Calculated properties

G0W0 with spin-orbit coupling gives Cd2GeP4Sn in I-4, No. 82 a calculated electronic band gap of 1.37 eV.

r2SCAN+rVV10 predicts that Ag2S3SeSiZn in Cm, No. 8 has a V/N of 21.2 Å³ per atom.

r2SCAN meta-GGA gives N2SeZr2 in P6_3/mmc, No. 194 a magnetization M of 0.00 μB per atom.

r2SCAN meta-GGA gives GaAl2P3 in Imm2 a bulk modulus B of 89 GPa.

r2SCAN meta-GGA gives NaPrPb intermetallic in P6_3/mmc, No. 194 a V/N of 30.1 Å³ per atom.

r2SCAN+rVV10 gives the (100) surface of BaBi3 intermetallic in Pm-3m, No. 221 a specific surface energy of 0.58 J m⁻².

r2SCAN meta-GGA gives Sc3NbP2 in Pmc21 a site magnetic moment (max.) of 0.11 μB, a μ0M of 0.01 T and an absolute DOS spin polarization at EF of 11 %.

r2SCAN meta-GGA predicts that Ti3ZnC2 in P63/mmc has a formation energy from the elements of -0.77 eV/atom.

r2SCAN meta-GGA gives As2Ge3Ti6 in Ibam, No. 72 a calculated electronic band gap of 0.00 eV.

r2SCAN meta-GGA gives Gd5Mo2O12 (gadolinium molybdenum oxide) in C2/m, No. 12 a formation energy from the elements of -3.27 eV/atom.

r2SCAN meta-GGA gives the BBaF5(101) surface in Pmn2_1, No. 31 a specific surface energy of 0.37 J m⁻².

r2SCAN meta-GGA gives the (100) surface of Dy2Pd2In intermetallic in P4/mbm, No. 127 a specific surface energy of 1.33 J m⁻².

r2SCAN with independent particles and HSE06's gap gives N6Sr in Fddd, No. 70 an Abbe number of 25.4, a polarization anisotropy of the absorption onset of 0.23 eV, an independent-particle electronic dielectric constant of 3.38, a maximum theoretical power conversion efficiency (PCE) of a solar absorber layer 500 nm thick of 0.0 % and an absorption coefficient at 589 nm of 0.00 per μm.

r2SCAN meta-GGA gives Al2Mo3O12 in Pbcn a calculated electronic band gap of 4.22 eV.

r2SCAN+rVV10 predicts that ordered Mg0.5Zn0.5S in Pna2_1, No. 33 has a density ρ of 3.05 g/cm3, an energy above the convex hull of competing phases of 38 meV/atom and an atomisation energy per atom of 3.71 eV/atom.

r2SCAN meta-GGA gives LiScS2 (lithium scandium sulfide) in R-3m, No. 166 a phononic thermal conductivity κph parallel to the crystallographic a axis at 300 K from the BTE at the r2SCAN level of 6.82 W m⁻¹ K⁻¹, a κL along b at 300 K (r2SCAN, phonon BTE) of 6.82 W m⁻¹ K⁻¹, a c-axis lattice thermal conductivity at 300 K from the Boltzmann transport equation with r2SCAN of 2.42 W m⁻¹ K⁻¹, a phonon MFP at 50% of cumulative κL at 300 K from the Boltzmann transport equation with r2SCAN of 14.4 nm, an isotopically pure average lattice thermal conductivity at 300 K (r2SCAN, BTE) of 5.38 W m⁻¹ K⁻¹ and a four-phonon contribution to the total scattering rate of heat-carrying phonons at 300 K (BTE, r2SCAN) of 18.2 %.

ensemble Monte Carlo (on r2SCAN's valleys corrected by HSE06, with an input set by hand) predicts that Ca2SnO4 in Pbam (bands: hse06, direction: fastest, kelvin: 300, field: 300, length: 50, mass: 0.4) (remark: with an input chosen by hand) has a mean electron velocity over the first 50 nm of travel (E = 300 kV/cm) of 1.20 10⁷ cm/s and a Monte Carlo electron mobility along the field of 110 cm2/V·s.

a thermal average over PBEsol's bands (fitted to HSE06's) predicts that RbErO2 (rubidium erbium oxide) in R-3m, No. 166 has an electron conductivity effective mass (HSE06) of 0.563 mₑ.

DD-RSH-CAM with spin-orbit coupling predicts that Al2Ge4O11 in P-1, No. 2 has a calculated Eg^dir − Eg (DD-RSH-CAM) of 0.31 eV.

DFT (PBEsol) predicts that Hf2CuGe4 (hafnium copper germanide) in Cmcm, No. 63 has a shear modulus G of 82 GPa and a Young's modulus E of 202 GPa.

r2SCAN meta-GGA predicts that Fe4RhSi (iron rhodium silicide) in P4/mmm, No. 123 has a magnetization M of 0.00 μB per atom.

derived from AMSET without the carriers' screening of phonons (r2SCAN's bands fitted to HSE06's, with spin-orbit coupling), and from the phonons' Boltzmann equation (r2SCAN) predicts that GeLi2Te3 in Cmc2_1, No. 36 has a peak n-type ZT at 600 K with the lattice thermal conductivity scaled from 300 K of 0.655.

r2SCAN+U predicts that La2AlVO6 (lanthanum aluminum vanadium oxide) in P2_1/c, No. 14 has a density ρ of 6.50 g/cm3 and an energy above the convex hull of competing phases of 9 meV/atom.

As measured, SrAg2GeS4 (I-42m) has a band gap of 1.73 eV (tetragonal Ag2BaGeS4 type, powder, diffuse reflectance). HSE06 hybrid DFT predicts that SrAg2GeS4 in I-42m has a calculated electronic band gap of 1.36 eV.

r2SCAN meta-GGA predicts that LuIr7 intermetallic in Fm-3m, No. 225 has a density ρ of 21.15 g/cm3, an energy above the convex hull of competing phases of 38 meV/atom, an atomisation energy per atom of 7.07 eV/atom and a D(EF) of 0.65 per eV per atom.

strained cells' levels (r2SCAN, without spin-orbit coupling) gives Bi3BrSe4 in C2/m, No. 12 a hole deformation potential of 1.8 eV.

r2SCAN+U gives LaBiCrO6 (lanthanum bismuth chromium oxide) in Cc, No. 9 a site magnetic moment (max.) of 1.64 μB, a μ0M of 0.00 T and an energy gain of the FM state over the most stable alternative spin configuration of -11 meV per magnetic atom.

r2SCAN meta-GGA predicts that BaPt6P2 (barium platinum phosphide) in Pa-3, No. 205 has a shear modulus G of 52 GPa and a Young's modulus E of 143 GPa.

r2SCAN+rVV10 gives NiCu6Zn12 in R-3 a width of the photon-energy range with indefinite permittivity of 0.00 eV, a CIELAB chroma C*ab of 4, a L* of 87, an a* of -2, a b* component in CIE L*a*b* color space of 4 and a smallest eigenvalue of the plasma frequency tensor of 5.70 eV.

Boltzmann equation in r2SCAN+U predicts that spinel Mn2O4Zn (remark: without scattering by spins) has a r2SCAN+U Boltzmann-transport phonon thermal conductivity anisotropy factor (highest/lowest direction) at T = 300 K of 1.64, a smallest principal value of the lattice thermal conductivity tensor at 300 K from the Boltzmann transport equation with r²SCAN+U of 13.69 W m⁻¹ K⁻¹ and a κl,avg at T = 300 K from r²SCAN+U of 19.51 W m⁻¹ K⁻¹.

r2SCAN, with independent particles gives LaGdO2 (lanthanum gadolinium oxide) in R-3m, No. 166 a k (film, λ = 193 nm) of 0.64, a real part of the film's complex refractive index at 193 nm of 2.06 and an absorber thickness for OD = 3 at λ = 193 nm of 163 nm.

HSE06 hybrid DFT gives ThSn2O6 (thorium tin oxide) in C2/m, No. 12 a calculated electronic band gap of 4.56 eV.